Calculated properties

crystal; symmetry; system; theory; result; expt.
chalcopyrite copper gallium diselenide; -; Ga-site Sn, substitution level 1/8; GGA-PBE; "a 5.711 angstrom; cell length c 11.40 angstrom; average of the 4 shortest interatomic distances from the doping site 2.725 angstrom; ΔV/V (per-atom volumes) 2.355 %"; -
HfZrSe2Te2; P3m1; -; PBE+D3(BJ); "a 3.800 angstrom; cell length c 12.68 angstrom"; -
GeSi₂; Cm; Si-site Ga (site 8 of 8), substitution level 1/16; GGA-PBEsol; "a 20.35 angstrom; lattice constant b 3.907 angstrom; cell length c 6.772 angstrom; average of the 4 shortest interatomic distances from the doping site 2.407 angstrom; ΔV/V (per-atom volumes) 0.712 %"; -
O1-NiO2; P-3m1; Co substituting for Ni, under -0.5% of biaxial strain in the (0001) plane, 1 in 9; PBE+D3(BJ); "a 2.804 angstrom; cell length c 4.387 angstrom; average of the 6 shortest interatomic distances from the doping site 1.869 angstrom; ΔV/V (per-atom volumes) -0.485 %"; -
AsIn₃P₂; P3m1; P-site Se (site 2 of 2), with 12.5% selenium; GGA-PBE; "a 4.307 angstrom; cell length c 10.46 angstrom; average of the 4 shortest interatomic distances from the doping site 2.773 angstrom; ΔV/V (per-atom volumes) 2.666 %"; -
bcc Fe; Im-3m; Li substituting for Fe, 6.25% Li; GGA-PBE; "a 2.834 angstrom; average of the 8 shortest interatomic distances from the doping site 2.455 angstrom; ΔV/V (per-atom volumes) 0.184 %"; -
magnesium indium selenide (MgIn₂Se₄); R3̄m; -; PBE+D3(BJ); "a 4.070 angstrom; cell length c 39.58 angstrom; D_calc 4.998 g cm⁻³; average nearest-neighbour interatomic distance 2.583 angstrom; mean interlayer d-spacing 13.19 angstrom"; a = 4.03, c = 39.7 Å
HfN₃Ti₂; I4/mmm; Hf-site Zr, substitution level 1/5; GGA-PBEsol; "a 3.064 angstrom; cell length c 12.98 angstrom; average of the 6 shortest interatomic distances from the doping site 2.194 angstrom; ΔV/V (per-atom volumes) 0.334 %"; -
6H-SiC; P63mc; P substituting for Si (site 3 of 3), 4.17% P; GGA-PBE; "a 3.092 angstrom; cell length c 15.15 angstrom; average of the 4 shortest interatomic distances from the doping site 1.844 angstrom; ΔV/V (per-atom volumes) -0.422 %"; -
RbCaF3; Pm-3m; -; r²SCAN; a 4.459 angstrom; a = 4.452 Å (cubic perovskite, X-ray powder diffraction)
LuSc2F9; Cmmm; Bi substituting for Sc, 1 in 4; GGA-PBEsol; "a 5.936 angstrom; lattice constant b 17.67 angstrom; cell length c 4.193 angstrom; average of the 6 shortest interatomic distances from the doping site 2.228 angstrom; ΔV/V (per-atom volumes) 6.132 %"; -
scandia (Sc₂O₃); R3̄c; Sc-site Pb, with 3.57% lead; GGA-PBE; "a 5.386 angstrom; cell length c 14.37 angstrom; average of the 6 shortest interatomic distances from the doping site 2.350 angstrom; ΔV/V (per-atom volumes) 1.230 %"; -
1T-niobium diselenide; -; Nb-site Bi, with 25% bismuth; r2SCAN+D3(BJ); "a 3.709 angstrom; cell length c 6.068 angstrom; average of the 6 shortest interatomic distances from the doping site 2.805 angstrom; ΔV/V (per-atom volumes) 10.48 %"; -
Al3As2Sb; I-4m2; -; GGA-PBE; "a 4.175 angstrom; cell length c 17.66 angstrom; D_calc 3.802 g cm⁻³; average nearest-neighbour interatomic distance 2.533 angstrom; separation of the closest pair of atoms 2.509 angstrom"; -
hcp cadmium; P6₃/mmc; -; GGA-PBE; "a 3.020 angstrom; cell length c 5.684 angstrom; D_calc 8.316 g cm⁻³; average nearest-neighbour interatomic distance 3.020 angstrom; separation of the closest pair of atoms 3.020 angstrom"; a = 2.979, c = 5.616 Å (hcp, polycrystal, 298 K, powder x-ray diffraction), density = 8.65 g/cm³ (distorted hexagonal)
HfGeO4; I41/a; -; GGA-PBEsol; "a 4.843 angstrom; cell length c 10.44 angstrom; D_calc 8.551 g cm⁻³; average nearest-neighbour interatomic distance 1.836 angstrom; separation of the closest pair of atoms 1.780 angstrom"; a = 4.85, c = 10.5 Å (scheelite)
molybdenum mononitride (MoN); P6₃/mmc; N-site S, substitution level 1/16; GGA-PBE; "a 2.889 angstrom; cell length c 11.50 angstrom; average of the 6 shortest interatomic distances from the doping site 2.319 angstrom; ΔV/V (per-atom volumes) 2.849 %"; -
Si₄TaTi₃; Pmmm; -; GGA-PBEsol; "a 3.552 angstrom; lattice constant b 4.332 angstrom; cell length c 7.542 angstrom"; -
boron nitride (BN); -; N-site Ge in a sheet, substitution level 1/16; GGA-PBEsol; "a 2.511 angstrom; thickness excluding van der Waals radii 1.909 angstrom; average of the 3 shortest interatomic distances from the doping site 2.002 angstrom; areal strain based on area per atom 0.592 %"; -
nickeline (nickel arsenide); P6₃/mmc; -; GGA-PBE; "a 3.649 angstrom; cell length c 5.047 angstrom; D_calc 7.627 g cm⁻³; average nearest-neighbour interatomic distance 2.455 angstrom; separation of the closest pair of atoms 2.455 angstrom"; a = 3.618, c = 5.034 Å (niccolite, 298 K, X-ray diffraction), density = 7.77 g/cm³ (niccolite, hexagonal)
A15 triniobium tin; -; -; GGA-PBE; "a 5.310 angstrom; D_calc 8.813 g cm⁻³; average nearest-neighbour interatomic distance 2.734 angstrom; Sn–neighbour distance averaged over the 12 closest atoms 2.969 angstrom"; a = 5.289 Å (beta-W type, polycrystal, X-ray diffraction), density = 8.91 g/cm³ (x-ray lattice parameters)
GePbPd₂; Pmn2₁; -; LDA; "a 3.538 angstrom; lattice constant b 6.419 angstrom; cell length c 6.272 angstrom; D_calc 11.49 g cm⁻³; average nearest-neighbour interatomic distance 2.566 angstrom; Pb–neighbour distance averaged over the 8 closest atoms 2.922 angstrom"; -
MgZn5O6; P3m1; N substituting for O (site 3 of 6), 16.7% N; GGA-PBEsol; "a 3.230 angstrom; cell length c 15.98 angstrom; average of the 4 shortest interatomic distances from the doping site 2.014 angstrom; ΔV/V (per-atom volumes) 1.457 %"; -
C₅Hf₂NbTa₂; Cm; Ta-site Zr (site 2 of 2), substitution level 1/6; r²SCAN; "a 5.573 angstrom; lattice constant b 3.218 angstrom; cell length c 13.26 angstrom; average of the 6 shortest interatomic distances from the doping site 2.300 angstrom; ΔV/V (per-atom volumes) 1.051 %"; -
CdO₂Pb; P2₁/m; -; GGA-PBEsol; "a 5.197 angstrom; lattice constant b 3.956 angstrom; cell length c 7.387 angstrom; D_calc 7.803 g cm⁻³; average nearest-neighbour interatomic distance 2.198 angstrom; lattice parameter β (conventional cell) 99.80 deg"; -
Al₄CuRu; P2₁/m; -; GGA-PBEsol; "a 4.129 angstrom; lattice constant b 5.634 angstrom; cell length c 8.290 angstrom; D_calc 4.702 g cm⁻³; average nearest-neighbour interatomic distance 2.488 angstrom; lattice parameter β (conventional cell) 93.31 deg"; -
Fe6PtAu; P4/mmm; -; GGA-PBEsol; "a 3.698 angstrom; cell length c 7.377 angstrom"; -
FeLiP; P4/nmm; Fe-site Co, substitution level 1/8; r²SCAN; "a 3.671 angstrom; cell length c 5.829 angstrom; average of the 4 shortest interatomic distances from the doping site 2.200 angstrom; ΔV/V (per-atom volumes) -0.279 %"; -
PbSi; P6₃mc; Pb-site Sb, substitution level 1/18; GGA-PBE; "a 4.426 angstrom; cell length c 7.271 angstrom; average of the 4 shortest interatomic distances from the doping site 2.676 angstrom; ΔV/V (per-atom volumes) -0.174 %"; -
WMoO6; P4cc; -; GGA-PBEsol; "a 5.197 angstrom; cell length c 7.949 angstrom"; -
ordered Na₀.₅Li₀.₅MnO₂; Pmm2; Mn-site Ni (site 2 of 2), with 25% nickel; GGA-PBEsol; "a 2.800 angstrom; lattice constant b 4.661 angstrom; cell length c 5.979 angstrom; average of the 4 shortest interatomic distances from the doping site 1.859 angstrom; ΔV/V (per-atom volumes) -3.676 %"; -
AlAuNi₂Sb₂; R3m; Sb-site Sn (4-fold site), substitution level 1/8; GGA-PBEsol; "a 4.168 angstrom; cell length c 20.93 angstrom; average of the 4 shortest interatomic distances from the doping site 2.547 angstrom; ΔV/V (per-atom volumes) -0.123 %"; -